With r2SCAN+rVV10, we obtain for At3 Br1 Cd2 (Pmm2, orthorhombic) an energy above the convex hull of 47 meV/atom, a crystal density of 6.37 g cm⁻³ and an energy of formation including the spin-orbit interaction of -0.529 eV atom⁻¹.
With r2SCAN+rVV10, we obtain for Ag3 Cs1 Se2 (C2/m, monoclinic) a stiffness coefficient c$_{11}$ of 64.8 GPa, a stiffness coefficient c$_{12}$ of 23.0 GPa, a stiffness coefficient c$_{13}$ of 26.2 GPa, a stiffness coefficient c$_{22}$ of 63.6 GPa, a stiffness coefficient c$_{23}$ of 25.4 GPa and a stiffness coefficient c$_{33}$ of 48.9 GPa.
With r2SCAN+rVV10, we obtain for C6H8CuN10O2 (P21/c) an atomic volume of 9 Å^3/atom. As measured, C6H8CuN10O2 (P21/c) has a volume of 9.53 Å³/atom (293 K, diffraction).
Calculations on TaNi4Ag (F-43m) with r2SCAN yield an unscreened Drude ħω_p of 2.96 eV, a lowest plasmon frequency of 8.78 eV, a negative of the ratio of the real to the imaginary part of the permittivity at 633 nm of 0.36, an absorptance averaged over the solar spectrum in the opaque limit of 36 %, a T$_{vis}$ of a 10 nm film of 23 % and a mean imaginary dielectric constant ε₂ due to interband transitions at wavelengths of 800 to 2500 nm of 65.
With r2SCAN, we obtain for ye'elimite (Ca$_4$Al$_6$O$_{12}$(SO$_4$)) (I$\bar{4}$3m, cubic) a stiffness coefficient c$_{11}$ of 115 GPa, a stiffness coefficient c$_{12}$ of 82.9 GPa and a stiffness coefficient c$_{44}$ of 41.3 GPa.
Calculations on Al1 P1 S4 (P2$_1$/c, monoclinic) with r2SCAN+rVV10 shifted to the HSE06 gap yield a n(589 nm) at 64° from c of 2.20, a refractive index n$_b$ at 589 nm of 2.27 and a refractive index n at 21° from [100] (λ = 589 nm) of 2.32.
With r2SCAN, we obtain for Ca2 In1 Ir2 (Immm, orthorhombic) an atomic volume of 22 Å^3/atom.
With r2SCAN, we obtain for Pd15 Sn4 Zr1 (P4/mmm, tetragonal) an imaginary part of the interband dielectric function at 3 eV of 13 and an imaginary part of the interband dielectric function at 5 eV of 6.6.
With r2SCAN+rVV10, we obtain for Al1 K1 S4 Sn1 (I$\bar{4}$, tetragonal) a n(K 3p) per atom summed over filled states of 6.0, a band center ε_3p − E$_{VBM}$ of occupied K states of -11.76 eV, a n(Al 3p) per atom summed over filled states of 1.6, a n(Sn 5s) per atom summed over filled states of 1.2, a band center ε_5s − E$_{VBM}$ of occupied Sn states of -7.53 eV and a n(Sn 5p) per atom summed over filled states of 1.9.
With r2SCAN+rVV10, we obtain for CsLiYI5 (C2/c) a NN Li–I separation of 2.72 Å, a NN Y–I separation of 3.00 Å and a NN Cs–I separation of 3.72 Å.
With r2SCAN, we obtain for Sc8 Se1 (P$\bar{6}$2m, hexagonal) a mean atoms-in-molecules (AIM) basin volume for Sc of 21.5 Å^3 and a mean atoms-in-molecules (AIM) basin volume for Se of 29.4 Å^3.
With r2SCAN+U, we obtain for Cr1 F4 Na2 (P2$_1$/c, monoclinic) a NN Cr–F separation of 1.98 Å and a NN Na–F separation of 2.27 Å.